DFT results

Calculations on K2Rb2SeSO6 [P3m1] with PBEsol yield a V/N of 20 Å^3/atom.
Calculations on YGaN2 (yttrium gallium nitride) [R3m] with PBEsol yield a V/N of 15 Å^3/atom.
Calculations on Bi3InS6 (bismuth indium sulfide) [R3m] ((0001) biaxial strain, ε = +4.5%) with LDA yield a V/N of 24 Å^3/atom.
Calculations on Ca8N2P2TeSe [Amm2] with r²SCAN yield a V/N of 23 Å^3/atom.
Calculations on Sb2GeS [I-42d] with r²SCAN yield a V/N of 29 Å^3/atom.
Calculations on rhombohedral boron nitride (under uniaxial strain of -1% in the [11-20] direction) with GFN1-xTB (tight binding) yield a V/N of 9 Å^3/atom. In the lab, unstrained BN (F-43m) shows a volume of 5.91 Å³/atom (diffraction).
With r²SCAN, we obtain for CaZn3SeTe3 [R3m] (under an applied pressure of 4 GPa) a V/N of 28 Å^3/atom.
Calculations on VNi2Zn [P4/mmm] with HSE06 yield a V/N of 12 Å^3/atom.
With MACE-MPA-0 (machine-learned potential), we obtain for HfTi3Ga2 intermetallic [P-3m1] a V/N of 17 Å^3/atom.
Calculations on spinel CdIn2O4 [Fd-3m] with r²SCAN+rVV10 yield a V/N of 14 Å^3/atom. In the lab, it shows a volume of 13.75 Å³/atom (diffraction).
Calculations on Al4NP3 [R3m] with r²SCAN-L yield a V/N of 18 Å^3/atom.
Calculations on La3Ga2 intermetallic [I4/mmm] ((001) biaxial strain, ε = -1.5%) with r²SCAN+SOC yield a V/N of 28 Å^3/atom.
Calculations on Hf6C2O [P-31m] with MS-B86bl yield a V/N of 16 Å^3/atom.
Calculations on CdZn3S4 [Amm2] (+1.6% biaxial strain in the (001) plane) with MS1 yield a V/N of 21 Å^3/atom.
Calculations on K4SiCN4 [C2/m] with PBEsol yield a V/N of 20 Å^3/atom.
Calculations on RbTlBa2Br6 (rubidium thallium barium bromide) [R3] with WC yield a V/N of 42 Å^3/atom.